Calculated properties

With HISS, we obtain for potassium niobate (KNbO3) (space group Amm2, no. 38) a calculated minimum direct band gap of 5.123 eV.

Calculations on As3Hf2Sn (space group P-4m2, no. 115) with SCAN yield an average DOS within approximately ±0.2 eV of the Fermi level of 0.281 states/eV per atom.

As measured, Cu (Fm-3m) has a volume of 11.83 Å³/atom (diffraction). With HSE06, we obtain for Cu (space group R-3m) a mean atomic volume of 12.0 Å3/atom.

With SCAN+rVV10, we obtain for AsCu3S4 (space group I-42m, no. 121) an average DOS within approximately ±0.2 eV of the Fermi level of 0.089 states/eV per atom.

When Ag (P63/mmc) is measured, a = 2.93, c = 4.79 Å (diffraction). When Ag (phase not stated) is measured, the density is 10.5 g/cm³ (293 K, cubic). With PBEsol, we obtain for hcp silver (space group P6_3/mmc, no. 194) a density of 10.73 g/cm³, an average nearest-neighbor distance of 2.868 Å, a lattice constant a of 2.868 Å, a lattice parameter c of 4.685 Å and an Ag–neighbour distance averaged over the 12 closest atoms of 2.868 Å.

Calculations on CrV3 (space group Fm-3m, no. 225) with PET-OMAD-S (machine-learned potential) yield a second-order elastic constant C11 of 267.9 GPa, a second-order elastic constant C12 of 143.5 GPa and a second-order elastic constant C44 of 0.23 GPa.

With r2SCAN, we obtain for Al3CuGa2O8 (space group Imm2, no. 44) a max. Γ phonon freq. (computed cell) of 777.5 cm⁻¹ and an alloy formation enthalpy from the F-43m parent compounds CuGa5O8 and CuAl5O8 of 25.60 meV atom⁻¹.

With HSE06, we obtain for Hf3TaC2N2 (space group P4/mmm) (on the lattice of Hf3ZrC2N2) an average DOS within approximately ±0.2 eV of the Fermi level of 0.246 states/eV per atom.

Calculations on Bi4O7 (space group P-1, no. 2) with r2SCAN yield a total (electronic + ionic) dielectric constant of 34.9.

With r²SCAN+rVV10, we obtain for HfSe2Te2Zr (space group C2/m, no. 12) an average DOS within approximately ±0.2 eV of the Fermi level of 0.092 states/eV per atom.

With optPBE-vdW, we obtain for Ba2GeI6 (space group R-3m, no. 166) a formation energy per atom of -1.59 eV per atom.

Calculations on MoIr4Al5 (space group P4/mmm) with HSEsol yield an average DOS within approximately ±0.2 eV of the Fermi level of 0.280 states/eV per atom.

With PET-OMAD-S+D3(BJ) (machine-learned potential), we obtain for Al3GaIn2P6 (space group P-4m2, no. 115) a lowest zone-centre optic mode frequency (negative when imaginary) of 50.21 cm⁻¹, an average lattice thermal conductivity at room temperature of 25.09 W/m-K, a κL perpendicular to c at room temperature of 29.08 W/m-K, a lattice thermal conductivity in the c direction at room temperature of 17.11 W/m-K and a directionally averaged lattice thermal conductivity at room temperature without isotope scattering of 25.23 W/m-K.

With BLYP, we obtain for Ni2PdSn4 (space group R-3m, no. 166) an average DOS within approximately ±0.2 eV of the Fermi level of 0.363 states/eV per atom.

Calculations on BiHfRh (space group F-43m, no. 216) with N12 yield a mean atomic volume of 21.2 Å3/atom.

When unstrained ZnP2 (P41212) is measured, the smallest direct gap is 2.46 eV (optical spectra). Calculations on zinc diphosphide (ZnP2) (space group I4_122, no. 98) (at the lattice parameters of CdP2) with HSE06 yield a calculated minimum direct band gap of 1.941 eV.

Calculations on Sn3Si6C (space group Imm2) (at 2 GPa) with vdW-DF2 yield an average DOS within approximately ±0.2 eV of the Fermi level of 0.137 states/eV per atom.

With r2SCAN, we obtain for AsAuLa (space group I4_1md, no. 109) a formation energy per atom of -1.11 eV per atom.

Measurements on unstrained BaAl2O4 (P63) find a band gap of 5.8 eV (approximate). With BLYP, we obtain for high-temperature hexagonal barium aluminate (uniaxial strain ∥ [1-100]: -0.75%) a calculated Eg of 4.25 eV.

Calculations on PdRh2Sb (space group I4/mmm, no. 139) with PBEsol yield a second-order elastic constant C13 of 198.6 GPa, a second-order elastic constant C33 of 266.1 GPa, a second-order elastic constant C44 of 100.3 GPa, an orientationally averaged unscreened plasma frequency of 4.966 eV, an ab-plane unscreened plasma frequency of 4.428 eV and a c-axis Drude plasma frequency of 5.897 eV.

Calculations on ZnRh3 (space group P-6m2) with PET-OMat-S (machine-learned potential) yield a formation energy per atom of -0.09 eV per atom.

Calculations on HgSeTe3Zn3 (space group Amm2, no. 38) with r2SCAN yield a direction-averaged hole mass mh (harmonic mean) of 0.171 m_e.

Calculations on AgPtW (space group P4/nmm, no. 129) with vdW-DF3-opt1 yield an average DOS within approximately ±0.2 eV of the Fermi level of 0.416 states/eV per atom.

With MACE-MPA-0 (machine-learned potential), we obtain for tetragonal lead titanate ((110)-plane biaxial strain: +3%) (remark: doubtful: it relaxed to a cell whose proportions differ from the given one's by over 8%) a strain energy of 13.01 meV atom⁻¹ and an average in-plane normal stress (+ tensile, − compressive) of 4.622 GPa.

With PBEsol, we obtain for NaTlS5 (space group Cm) (remark: without LO-TO splitting) a highest-frequency Γ mode without LO–TO splitting of 465 cm⁻¹.

With PBEsol, we obtain for Al2BGa2P5 (space group R3m, no. 160) a me* of 0.23 m_e.

Calculations on CoMg2PtSb2 (space group P-4m2, no. 115) with HSE06 yield a calculated Eg of 0.00 eV.

As measured, unstrained Nb3Rh (Pm-3n) has a band gap of 0 eV (a metal, no gap). Calculations on Nb3Rh (space group Pm-3n) (-1% biaxial strain in the (111) plane) with HSE06 yield a calculated Eg of 0.00 eV.

With PET-OMAD-S (machine-learned potential), we obtain for BaAl2SiSn (space group P3m1) a lowest zone-centre optic mode frequency (negative when imaginary) of 53.61 cm⁻¹.

In experiments on CaZrO3 (Pnma), the Young's modulus is 180 GPa (ceramic). With rigid-ion Morse (force field), we obtain for CaZrO3 (space group R3c) a Voigt–Reuss–Hill shear modulus of 87.67 GPa, an E_VRH of 227.1 GPa, a second-order elastic constant C11 of 314.6 GPa, a second-order elastic constant C12 of 138.1 GPa, a second-order elastic constant C13 of 137.2 GPa and a second-order elastic constant C33 of 227.4 GPa.

With PBEsol, we obtain for BaGe2Zn2 (space group Fmmm, no. 69) (remark: doubtful: it relaxed to a cell whose proportions differ from the given one's by over 8%) a ρλ product along [001] of 42.10 10⁻¹⁶ Ω m².

Calculations on Bi2O7Sr2 (space group Imma, no. 74) ((010)-plane biaxial strain: -0.5%) with HSE06 yield a lattice constant a of 7.735 Å, a lattice parameter b of 10.83 Å, a lattice parameter c of 7.832 Å, a density of 7.141 g/cm³, an average nearest-neighbor distance of 2.137 Å and a minimum first-shell distance around Sr of 2.389 Å.